DFT results

Q: What does r2SCAN+D3(BJ) give for zinc-blende BP (F-43m)?
A: The atomic volume is 11.5 Å³ per atom.
In the lab, it shows a volume of 11.77 Å³/atom (diffraction).

Task: estimate the PET-OMat-S (machine-learned potential) result for monoclinic Ga2AlInAsBi3 (Cm).
Answer: atomic volume 32.5 Å³ per atom

Q: What does LAK give for A-type Sc2O3?
A: The atomic volume is 11.4 Å³ per atom.
As measured, Sc2O3 (Ia-3) has a volume of 11.80 Å³/atom (diffraction).

Task: estimate the DFT-r2SCAN result for cinnabar HgTe (+0.5% (0001) biaxial strain).
Answer: atomic volume 33.0 Å³ per atom
As measured, unstrained HgTe (F-43m) has a volume of 34.01 Å³/atom (diffraction).

Q: What does MACE-MPA-0 (machine-learned potential) give for hexagonal MnCsI3 (P63/mmc)?
A: The atomic volume is 42.8 Å³ per atom.
As measured, MnCsI3 (P63/mmc) has a volume of 40.42 Å³/atom (diffraction).

Q: What does PET-MAD-S 1.6+D3(BJ) (machine-learned potential) give for trigonal Se (P3221) (at 4.5 GPa)?
A: The atomic volume is 22.8 Å³ per atom.
In the lab, Se (P3221) at ambient pressure shows a volume of 27.10 Å³/atom (diffraction).

Task: estimate the DFT-r2SCAN result for rhombohedral Fe2BiLaO6 (R3) (+1.6% (0001) biaxial strain).
Answer: atomic volume 12.7 Å³ per atom

Q: What does DFT-PBEsol give for monoclinic TaYLi4O6 (C2) (uniaxial strain ε = +2.4% along [100])?
A: The atomic volume is 10.3 Å³ per atom.

Q: What does r2SCAN+rVV10 give for monoclinic Pt2SSeTe2 (Pm) (-1% (001) biaxial strain)?
A: The atomic volume is 21.7 Å³ per atom.

Q: What does DFT-PBEsol give for monoclinic AlGa2In3Sb6 (Cm) (+1.5% (001) biaxial strain)?
A: The atomic volume is 32.4 Å³ per atom.

Q: What does EAM (force field) give for orthorhombic W2Ta (Fmmm) (+1.5% (001) biaxial strain)?
A: The atomic volume is 16.7 Å³ per atom.

Task: estimate the DFT-PBEsol result for tetragonal Ru2BaSrO6 (P4/mmm) (-0.5% (001) biaxial strain).
Answer: atomic volume 12.2 Å³ per atom

Q: What does DFT (LDA) give for hexagonal AlBe (P-6m2)?
A: The atomic volume is 12.4 Å³ per atom.

Task: estimate the MS2 result for trigonal Pb2SnSi3Ge6 (P31m) (-0.8% (0001) biaxial strain).
Answer: atomic volume 25.3 Å³ per atom

Task: estimate the PBE+D3(BJ) result for orthorhombic MoW3S8 (Imm2) (+0.8% (010) biaxial strain).
Answer: atomic volume 17.6 Å³ per atom

Task: estimate the PET-OMat-S+D3(BJ) (machine-learned potential) result for tetragonal ZrO2 (at 2.5 GPa).
Answer: atomic volume 11.2 Å³ per atom
When ZrO2 (P42/nmc) at ambient pressure is measured, the volume is 11.13 Å³/atom (diffraction).

Task: estimate the PBE+D3(BJ) result for orthorhombic Mg2H2GeO5 (Imm2).
Answer: atomic volume 12.5 Å³ per atom

Q: What does GFN1-xTB (tight binding) give for monoclinic Ga4SbP3As2 (Cm)?
A: The atomic volume is 23.8 Å³ per atom.

Task: estimate the optB88-vdW result for LaTaN2O (Fmmm).
Answer: atomic volume 13.4 Å³ per atom

Q: What does DFT-PBEsol give for monoclinic Ga2InBN4 (Cm)?
A: The atomic volume is 10.8 Å³ per atom.

Q: What does DFT-PBE give for orthorhombic Hf3CaBa2O9 (Amm2)?
A: The atomic volume is 14.7 Å³ per atom.

Q: What does DFT (LDA) give for cubic W3Al (Fm-3m)?
A: The atomic volume is 15.0 Å³ per atom.

Q: What does SevenNet-l3i5 (machine-learned potential) give for rhombohedral AlInO3 (R3c)?
A: The atomic volume is 10.6 Å³ per atom.

Q: What does PET-OMat-S (machine-learned potential) give for orthorhombic SnCrS4 (Cmmm)?
A: The atomic volume is 20.8 Å³ per atom.

Task: estimate the DFT-PBEsol result for trigonal NbHf2O6 (P-3m1) (uniaxial strain ε = +0.75% along [1-100]).
Answer: atomic volume 10.4 Å³ per atom

Task: estimate the DFT-PBE result for InGa3As2Sb2 (P3m1) (+1.6% biaxial strain in the (0001) plane).
Answer: atomic volume 29.1 Å³ per atom

Q: What does DFT-PBEsol give for Zn2HfSnO6 (R3) (-1.2% biaxial strain in the (11-20) plane)?
A: The atomic volume is 11.2 Å³ per atom.

Q: What does DFT-PBE give for orthorhombic TiZrHf2O8 (C222)?
A: The atomic volume is 13.6 Å³ per atom.

Task: estimate the PW91 result for frohbergite (FeTe2).
Answer: atomic volume 21.3 Å³ per atom
Measurements on it find a volume of 21.44 Å³/atom (diffraction).

Task: estimate the revPBE result for trigonal AlYN2 (P3m1).
Answer: atomic volume 14.7 Å³ per atom

Q: What does PET-MAD-S 1.6 (machine-learned potential) give for NbW2CN2 (Cm) (-0.75% biaxial strain in the (001) plane)?
A: The atomic volume is 10.4 Å³ per atom.

Q: What does DFT-PBEsol give for monoclinic TaTiHf2O8 (P2)?
A: The atomic volume is 13.1 Å³ per atom.